crystal  symmetry  system  theory  remark  result  experiment
Nb3Mo3CN5  P3m1  B substituting for C, 1 in 4  DFT (r2SCAN)  -  substitutional energy 0.07 eV  -
PdAuAg  C2  (100)-oriented surface, 6.9-Å-thick slab  hybrid DFT (HSE06)  -  average DOS within approximately ±0.2 eV of the Fermi level 0.281 states/eV per atom  -
CsNaPH  P3m1  (11-20)-oriented surface, 5.1-Å-thick slab  optB86b-vdW  -  valence band maximum below the vacuum level 2.22 eV  -
Co2Pt2Ni3  I4/mmm  -  DFT-PBEsol  -  average DOS within approximately ±0.2 eV of the Fermi level 1.353 states/eV per atom; electron spin polarization in an energy window around EF -58.88 %; GH 97.21 GPa; Hill Young's modulus EH 257.5 GPa; elastic stiffness coefficient c11 415.6 GPa; elastic stiffness coefficient c12 137.1 GPa  -
Au3Ag12Cu  P4/mmm  Hg-for-Au substitution (Hg_Au) (site 1 of 2), substituted fraction x = 1/6  optPBE-vdW  doubtful: it includes the strain energy of another functional's geometry  substitutional energy 0.34 eV  -
Zr2Rh2In  P4/mbm  neutral Rh-on-In antisite defect (Rh_In), 30-atom host supercell, chemical potentials taken from the elemental phases  BEEF-vdW  doubtful: it includes the strain energy of another functional's geometry  E_form -0.04 eV  -
Fe2PtNi  R-3m  (10-10) surface, 5.3 Å film  DFT (r2SCAN)  -  net spin moment 1.86 μB per atom  -
K2PdS2  Immm  (100) surface, 10.8 Å film  SCAN+rVV10  -  EA 2.59 eV  -
Nb3B4  Immm  -  DFT (r2SCAN)  -  a 3.143 Å; unit-cell parameter b 3.305 Å; unit-cell parameter c 14.09 Å; theoretical density 7.303 g/cc; mean nearest-neighbour distance 2.071 Å; avg. distance from Nb to its 7 NNs 2.429 Å  a = 3.137, b = 3.305, c = 14.82 Å (diffraction, on the paper's own axes), density 7.333 g/cm³ (D7b, orthorhombic, calculated from the unit cell)
Pt8Sb  I4/mmm  neutral Sb-on-Pt antisite defect (Sb_Pt) (next to 11 Pt and 1 Sb), 27-atom cell, Sb-rich growth conditions  optB88-vdW  doubtful: it includes the strain energy of another functional's geometry  E_form 0.85 eV  -
M-YTaO4  C2/c  (110)-oriented surface, 9.5-Å-thick slab  DFT (r2SCAN)  -  valence band maximum below the vacuum level 5.49 eV  -
Ti5Te4  I4/m  Li-for-Ti substitution (Li_Ti) (7-fold site), substituted fraction x = 1/15  DFT (r2SCAN)  -  average DOS within approximately ±0.4 eV of the Fermi level 0.871 states/eV per atom  -
RhZn2Ga  P63/mmc  neutral Zn-on-Ga antisite, 32-atom cell, from the pure elements  hybrid DFT (HSE06)  doubtful: it includes the strain energy of another functional's geometry  E_form 0.51 eV  -
L12 MgPt3  -  (111)-oriented surface, 11.3-Å-thick slab  DFT-PBEsol  -  theoretical band gap 0.00 eV  -
YVO4  I41/amd  Ni-for-vanadium substitution (Ni_V), substituted fraction x = 1/8  hybrid DFT (HSE06)  doubtful: the run may have ended in a false, metastable or unconverged electronic or spin state  theoretical largest Eg near the Fermi energy 1.900 eV; theoretical energy gap between occupied and unoccupied states 1.900 eV; total magnetic moment per cell 1 μB; maximum local spin moment 0.652 μB  undoped YVO4 (I41/amd): band gap 3.7 eV (host lattice of activated phosphor)
AgZn2BO4  I222  -  DFT-PBEsol  -  harmonic mean of the directional hole effective masses 1.420 m_e  -
ScAu2Al  Fm-3m  neutral Al vacancy, 32-atom cell, from the pure elements  r²SCAN+D3(BJ)  doubtful  E_form 1.91 eV  -
ZrRuRh2  P4/mmm  -  MACE-MPA-0 (machine-learned potential)  -  average volume per atom 15.7 A^3/atom  -
NbVRu2  P4/mmm  (110)-oriented surface, 4.1-Å-thick slab  r²SCAN+rVV10  -  surface energy per unit area 3.05 J/m2  -
W3Ru3Pt2  Pmmm  neutral Pt-on-W antisite defect (Pt_W) (next to 4 Pt, 4 Ru and 4 W), 32-atom supercell  DFT (r2SCAN)  -  average displacement of first-nearest-neighbor atoms away from the defect site 0.014 Å; max. displacement of host atoms 0.036 Å  -
Ba2V3O9  P21  Ti-for-vanadium substitution (Ti_V) (site 3 of 3), substituted fraction x = 1/6  DFT (r2SCAN)  -  total magnetic moment per cell 1 μB; maximum local spin moment 0.784 μB  -
Hf3ZnO  Cmcm  Ni-for-Zn substitution (Ni_Zn), substituted fraction x = 1/6  vdW-DF-cx  -  average DOS within approximately ±0.4 eV of the Fermi level 0.655 states/eV per atom  -
BaMo2F8  Immm  (010)-oriented surface, 12.5-Å-thick slab  r²SCAN+D3(BJ)  not the ground state  valence band maximum below the vacuum level 5.44 eV  -
Al4CO4  Cmc21  In substituting for Al (site 2 of 3), 1 in 24  DFT-PBEsol  -  theoretical largest Eg near the Fermi energy 3.486 eV; theoretical energy gap between occupied and unoccupied states 3.486 eV  -